DFT results

| Compound | Symmetry | Case | Theory | Remark | Result | observed |
|---|---|---|---|---|---|---|
| ZnSiN2 | R3m, no. 160 | - | PET-OMat-S (machine-learned potential) | - | bulk modulus B 161 GPa | - |
| B4CO4 | I-4, no. 82 | at 2.5 GPa | DFT-PBEsol | - | minimum optical phonon frequency ω_min at the Γ point (imaginary modes negative) 478.1 cm-1; average lattice thermal conductivity at 300 K 165.9 W/mK; in-plane (⊥ c) lattice thermal conductivity at 300 K 166.9 W/mK; c-axis lattice thermal conductivity at 300 K 163.9 W/mK; mean κ_lat of the monoisotopic crystal at T = 300 K 177.9 W/mK | - |
| Ga6PAs3Sb2 | P3m1, no. 156 | - | r2SCAN+D4 | - | average volume per atom 24.0 A^3/atom | - |
| IrPt3 | Cmmm, no. 65 | - | vdW-DF3-opt2 | - | average volume per atom 15.1 A^3/atom | - |
| InGa4PAs4 | Cm | - | PET-OMAD-S (machine-learned potential) | - | Voigt–Reuss–Hill shear modulus 34.55 GPa; modulus of elasticity (Hill average) 87.70 GPa; maximum zone-centre vibrational frequency of the computational cell 340.1 cm-1; ν (Hill average) 0.269; estimated Vickers hardness (empirical correlation) 5.217 GPa; longitudinal sound velocity vl (polycrystalline) 4.592 km/s | - |
| SrV2O6 | C2/m, no. 12 | +2.4% biaxial strain in the (010) plane | DFT-PBEsol | - | static εr 20.1 | - |
| TiMnIrNi | Pmmm, no. 47 | - | DFT-r2SCAN | not the ground state | density of electronic states g(E) within roughly 0.2 eV on either side of the Fermi level 0.462 states/eV per atom; average electron speed at the Fermi level 3.949 10⁵ m/s; spin polarization near the Fermi level -72.77 %; maximum local spin moment 3.664 Bohr magnetons | - |
| SiGe7 | P-4m2, no. 115 | -2% uniaxial strain along [110] | Tersoff (force field) | - | average volume per atom 22.1 A^3/atom | - |
| SnSe | P63mc, no. 186 | on the lattice of GeSe | TPSS | - | density of electronic states g(E) within roughly 0.2 eV on either side of the Fermi level 0.323 states/eV per atom | - |
| Pt2S2SeTe | Pm, no. 6 | +2.25% shear strain between [010] and [100] | vdW-DF3-opt1 | - | density of electronic states g(E) within roughly 0.2 eV on either side of the Fermi level 0.259 states/eV per atom; strain energy per atom 1.377 meV per atom; shear component of the stress tensor 0.994 GPa | - |
| SrYPtGa | Amm2, no. 38 | - | DFT-PBEsol | - | electrical resistivity at 300 K 68.8 μΩ cm | - |
| In6AlP7 | I-4m2, no. 119 | - | DFT-PBEsol | - | reciprocal of the direction-averaged inverse hole effective mass 0.161 m_e; Voigt–Reuss–Hill shear modulus 33.77 GPa; modulus of elasticity (Hill average) 87.19 GPa; second-order elastic constant C11 122.4 GPa; second-order elastic constant C12 32.21 GPa | - |
| K2GaF5 | P4/mmm | - | r2SCAN+D3(BJ)-ATM | - | average volume per atom 16.6 A^3/atom | - |
| L12 HfPt3 | - | - | DFT-PBEsol | - | average volume per atom 15.8 A^3/atom | HfPt3 (P63/mmc): volume 15.83 Å³/atom (diffraction) |
| Zr2MoRu | Fm-3m, no. 225 | - | PET-OMAD-S (machine-learned potential) | - | longitudinal sound velocity vl (polycrystalline) 4.846 km/s; transverse sound velocity vt of the polycrystalline aggregate 2.160 km/s; Debye temperature (elastic) 280.5 K | - |
| AgMg2AlTe4 | I-42m | at 1.5 GPa | DFT-PBEsol | - | average volume per atom 30.6 A^3/atom | - |
| Ti2Ru3Sb2 | R3m, no. 160 | - | DFT-PBEsol | - | minimum optical phonon frequency ω_min at the Γ point (imaginary modes negative) 116.5 cm-1 | - |
| NaLiBe2Sb2 | P-3m1 | +1.2% uniaxial strain along [11-20] | DFT-HSE06 | - | minimum optical phonon frequency ω_min at the Γ point (imaginary modes negative) 55.17 cm-1 | - |
| Ca3BeN2O | P4/mmm, no. 123 | - | LDA (VWN) | - | calculated bandgap energy 1.23 eV | - |
| Fe2Pt2Al | C2/m, no. 12 | - | EAM (force field) | - | minimum optical phonon frequency ω_min at the Γ point (imaginary modes negative) 93.12 cm-1 | - |
| TaCu3 | Fm-3m, no. 225 | - | DFT-r2SCAN | without LO-TO splitting | highest Γ-point phonon frequency 222 cm-1 | - |
| CoPt2Ni | P4/mmm, no. 123 | - | DFT-PBEsol | - | minimum optical phonon frequency ω_min at the Γ point (imaginary modes negative) 107.2 cm-1 | - |
| In3GaNAs3 | P3m1, no. 156 | - | optB88-vdW | - | minimum optical phonon frequency ω_min at the Γ point (imaginary modes negative) 36.13 cm-1 | - |
| InGaY2N4 | R3m, no. 160 | +1.2% uniaxial strain along [11-20] | DFT-PBEsol | - | minimum optical phonon frequency ω_min at the Γ point (imaginary modes negative) 41.12 cm-1 | - |